## WMo2Te6 [C2/m]
rev-vdW-DF2 results
remark: doubtful: it includes the strain energy of another functional's geometry
ΔEf: 0.0 eV atom⁻¹

## GaB₂P₃ [No. 44]
PBEsol+D3(BJ) results
remark: doubtful: it includes the strain energy of another functional's geometry
ΔEf: -0.3 eV atom⁻¹

## lead ruthenium tantalum oxide (Pb₂RuTaO₆) [No. 123]
LDA (VWN) results
net spin moment: 0.0 Bohr magnetons per atom

## Ge₃SiC [No. 8]
MS-B86bl results
remark: doubtful: it includes the strain energy of another functional's geometry
ΔEf: 0.4 eV atom⁻¹

## MoAl5 [R-3c]
WC results
remark: doubtful: it includes the strain energy of another functional's geometry
energy difference ΔE with respect to the P321 phase: 2.30 meV atom⁻¹

## HfZrSi2C4 [P3m1]
DFT (LDA) results
computed bandgap energy: 0.8 eV

## silver chloride (Ag₃Cl₅) [No. 12]
DFT (r2SCAN) results
shortest center-to-vertex distance in the Ag coordination polyhedron: 2.458 Å
maximum first-shell Ag–neighbour separation r_max: 2.576 Å

## barium scandium silver selenide (BaScAgSe₃) [No. 11]
hybrid DFT (HSE06) results
computed bandgap energy: 1.5 eV

## C2N4O4Se3 [C2/c]
HSE06+D3(BJ) results
remark: doubtful: it includes the strain energy of another functional's geometry
ΔEf: 0.4 eV atom⁻¹

## titanium platinum sulfide (Ti₃PtS₈) [No. 166], +4.5% biaxial strain in the (0001) plane, other dimensions held
GW (G₀W₀@HSE06) results
computed direct gap Eg,dir: 1.522 eV

## Ba₂ScBiHf₂O₉ [No. 65]
hybrid DFT (HSE06) results
computed bandgap energy: 3.3 eV

## Mg₂Hg₂Zn₃CdS₈ [No. 6]
DFT-PBEsol results
photon energy at which the absorption coefficient reaches 10 μm⁻¹: 2.799 eV
R(589 nm): 21.82 %
refractive index at 589 nm: 2.724
optical extinction coefficient at a wavelength of 589 nm: 0.262
refractive index at 193 nm: 2.351
optical extinction coefficient at a wavelength of 193 nm: 1.845

## samarium cobalt boride (SmCo₃B₂) [No. 191]
PET-OMat-S (machine-learned potential) results
V/N: 11 Å³/atom
experiment: volume = 11.29 Å³/atom (diffraction)

## Ru-In compound RuIn₃ [No. 136], -1.5% biaxial strain in the (110) plane
hybrid DFT (HSE06) results
a: 6.991 Å
c: 7.157 Å
mass density: 8.463 g/cm^3
mean nearest-neighbor separation: 2.648 Å
shortest center-to-vertex distance in the In coordination polyhedron: 2.620 Å
maximum first-shell In–neighbour separation r_max: 2.755 Å
experiment: unstrained RuIn3 (P42/mnm): a = 6.995, c = 7.236 Å (powder X-ray diffraction)

## NpPd2Si2 [I4/mmm], +3.6% biaxial strain in the (110) plane, other dimensions held
r²SCAN-L results
remark: not the ground state
net spin moment: 0.8 Bohr magnetons per atom

## titanium vanadium oxide (TiVO₄) [No. 26], +1.5% biaxial strain in the (001) plane
BLYP results
net spin moment: 0.2 Bohr magnetons per atom